Q: What does PET-OMat-S (machine-learned potential) give for Ga6InP4As3 (space group #160)?
A: The elastic constant C44 is 34.94 GPa, the Poisson's ratio (Hill average) is 0.244, the Vickers hardness (empirical estimate) is 5.993 GPa, the longitudinal speed of sound in a polycrystal is 5.066 km/s, the transverse speed of sound in a polycrystal is 2.947 km/s and the elastic Debye temperature is 342.8 K.

Task: estimate the HSE12s+SOC result for CaIn (space group Pm-3m) (on the lattice of CaLi).
Answer: elastic constant C44 23.36 GPa, longitudinal speed of sound in a polycrystal 3.236 km/s, transverse speed of sound in a polycrystal 2.045 km/s and elastic Debye temperature 209.4 K

Task: estimate the DFT (PBEsol) result for fcc Ir (space group Fm-3m).
Answer: elastic constant C44 285.6 GPa, Poisson's ratio (Hill average) 0.243, longitudinal speed of sound in a polycrystal 5.619 km/s, transverse speed of sound in a polycrystal 3.275 km/s and elastic Debye temperature 447.9 K
Measurements on Ir (Fm-3m) find a C44 of 270 GPa (0 K), a Poisson's ratio of 0.26 (fcc, 298 K, annealed), a longitudinal speed of sound of 5380 m/s (fcc, 293 K), a transverse speed of sound of 3042 m/s (polycrystal, 293 K) and a Debye temperature of 420 K (cubic).

Task: estimate the MACE-MPA-0 (machine-learned potential) result for AgAuLa (space group #107).
Answer: elastic constant C44 1.25 GPa and Poisson's ratio (Hill average) 0.423

Q: What does PET-MAD-S 1.6 (machine-learned potential) give for MgTiN2 (space group I41/amd)?
A: The elastic constant C44 is 186.4 GPa, the Poisson's ratio (Hill average) is 0.175, the longitudinal speed of sound in a polycrystal is 10.00 km/s, the transverse speed of sound in a polycrystal is 6.280 km/s and the elastic Debye temperature is 963.6 K.

Q: What does SevenNet-l3i5 (machine-learned potential) give for In2CS (space group I-42d)?
A: The elastic constant C44 is 48.99 GPa, the Poisson's ratio (Hill average) is 0.317, the longitudinal speed of sound in a polycrystal is 4.893 km/s, the transverse speed of sound in a polycrystal is 2.532 km/s and the elastic Debye temperature is 305.1 K.

Task: estimate the MACE-MPA-0 (machine-learned potential) result for InSrB2O6 (space group #148).
Answer: elastic constant C44 27.29 GPa, Poisson's ratio (Hill average) 0.354, longitudinal speed of sound in a polycrystal 5.570 km/s, transverse speed of sound in a polycrystal 2.646 km/s and elastic Debye temperature 376.4 K

Q: What does PET-OMat-S (machine-learned potential) give for BaTeWO6 (space group P3)?
A: The elastic constant C44 is 26.43 GPa, the Poisson's ratio (Hill average) is 0.291, the longitudinal speed of sound in a polycrystal is 3.777 km/s, the transverse speed of sound in a polycrystal is 2.049 km/s and the elastic Debye temperature is 263.8 K.

Q: What does PET-OMat-S (machine-learned potential) give for Al6Ni4CoIr (space group #107)?
A: The elastic constant C44 is 120.7 GPa, the Poisson's ratio (Hill average) is 0.326, the longitudinal speed of sound in a polycrystal is 5.946 km/s, the transverse speed of sound in a polycrystal is 3.020 km/s and the elastic Debye temperature is 436.3 K.

Q: What does MACE-MPA-0 (machine-learned potential) give for SnPbGa2Rb2 (space group #99)?
A: The elastic constant C44 is 7.11 GPa, the Poisson's ratio (Hill average) is 0.256, the longitudinal speed of sound in a polycrystal is 2.185 km/s, the transverse speed of sound in a polycrystal is 1.252 km/s and the elastic Debye temperature is 126.9 K.

Q: What does PET-OMat-S (machine-learned potential) give for Zr6HfSc (space group #187)?
A: The elastic constant C44 is 38.41 GPa, the Poisson's ratio (Hill average) is 0.277, the longitudinal speed of sound in a polycrystal is 4.669 km/s, the transverse speed of sound in a polycrystal is 2.594 km/s and the elastic Debye temperature is 301.4 K.

Q: What does PET-OMat-S (machine-learned potential) give for CuCo7Ta3W (space group #156)?
A: The elastic constant C44 is 60.30 GPa, the Poisson's ratio (Hill average) is 0.324, the longitudinal speed of sound in a polycrystal is 5.038 km/s, the transverse speed of sound in a polycrystal is 2.572 km/s and the elastic Debye temperature is 368.6 K.

Q: What does DFT (PBEsol) give for CrPbF6 (space group #225)?
A: The elastic constant C44 is 5.35 GPa, the largest spin moment on one atom is 1.693 μB and the Poisson's ratio (Hill average) is 0.356.

Q: What does SevenNet-l3i5+D3(BJ) (machine-learned potential) give for Mg2Cd5Se2Te5 (space group #160)?
A: The elastic constant C44 is 10.40 GPa, the Poisson's ratio (Hill average) is 0.369, the longitudinal speed of sound in a polycrystal is 3.287 km/s, the transverse speed of sound in a polycrystal is 1.498 km/s and the elastic Debye temperature is 157.9 K.

Q: What does PET-OMat-S (machine-learned potential) give for SnIn2ZnAs4 (space group #121)?
A: The elastic constant C44 is 35.25 GPa, the Poisson's ratio (Hill average) is 0.277, the longitudinal speed of sound in a polycrystal is 4.014 km/s, the transverse speed of sound in a polycrystal is 2.229 km/s and the elastic Debye temperature is 243.4 K.

Q: What does MACE-MPA-0 (machine-learned potential) give for Al4Si3GeO14 (space group R-3m)?
A: The elastic constant C44 is 161.3 GPa, the Poisson's ratio (Hill average) is 0.258, the longitudinal speed of sound in a polycrystal is 10.14 km/s, the transverse speed of sound in a polycrystal is 5.788 km/s and the elastic Debye temperature is 922.7 K.

Q: What does PET-OMat-S (machine-learned potential) give for IrNi2Cu2Al5 (space group P4mm)?
A: The elastic constant C44 is 98.57 GPa, the Poisson's ratio (Hill average) is 0.327, the longitudinal speed of sound in a polycrystal is 5.576 km/s, the transverse speed of sound in a polycrystal is 2.826 km/s and the elastic Debye temperature is 402.7 K.

Q: What does PET-MAD-S 1.6 (machine-learned potential) give for RbMgCuTe2 (space group I-4m2)?
A: The elastic constant C44 is 11.00 GPa, the Poisson's ratio (Hill average) is 0.277, the longitudinal speed of sound in a polycrystal is 2.970 km/s, the transverse speed of sound in a polycrystal is 1.649 km/s and the elastic Debye temperature is 176.3 K.

Q: What does PET-OMat-S (machine-learned potential) give for Cd3Be2Se2Te3 (space group #160)?
A: The elastic constant C44 is 17.52 GPa, the Poisson's ratio (Hill average) is 0.331, the longitudinal speed of sound in a polycrystal is 3.557 km/s, the transverse speed of sound in a polycrystal is 1.789 km/s and the elastic Debye temperature is 196.2 K.

Q: What does PET-OMat-S (machine-learned potential) give for GaNaS2 (space group #122) (with the lattice vectors of AgGaS2)?
A: The elastic constant C44 is 17.87 GPa, the Poisson's ratio (Hill average) is 0.449, the longitudinal speed of sound in a polycrystal is 4.816 km/s, the transverse speed of sound in a polycrystal is 1.468 km/s and the elastic Debye temperature is 177.4 K.

Task: estimate the DFT (PBEsol) result for Mg3HgS3Te (space group #156).
Answer: elastic constant C44 11.80 GPa, Poisson's ratio (Hill average) 0.372, longitudinal speed of sound in a polycrystal 4.165 km/s, transverse speed of sound in a polycrystal 1.881 km/s and elastic Debye temperature 214.1 K

Q: What does PET-OMat-S (machine-learned potential) give for Al5Ni2Co2Pt (space group #160)?
A: The elastic constant C44 is 45.39 GPa, the Poisson's ratio (Hill average) is 0.374, the longitudinal speed of sound in a polycrystal is 5.467 km/s, the transverse speed of sound in a polycrystal is 2.454 km/s and the elastic Debye temperature is 355.1 K.

Task: estimate the vdW-DF-C09 result for CaAg2Ge (space group #225).
Answer: elastic constant C44 37.24 GPa and Poisson's ratio (Hill average) 0.422

Q: What does PET-OMat-S (machine-learned potential) give for In6MoO12 (space group R-3)?
A: The elastic constant C44 is 68.69 GPa, the Poisson's ratio (Hill average) is 0.321, the longitudinal speed of sound in a polycrystal is 5.811 km/s, the transverse speed of sound in a polycrystal is 2.982 km/s and the elastic Debye temperature is 425.4 K.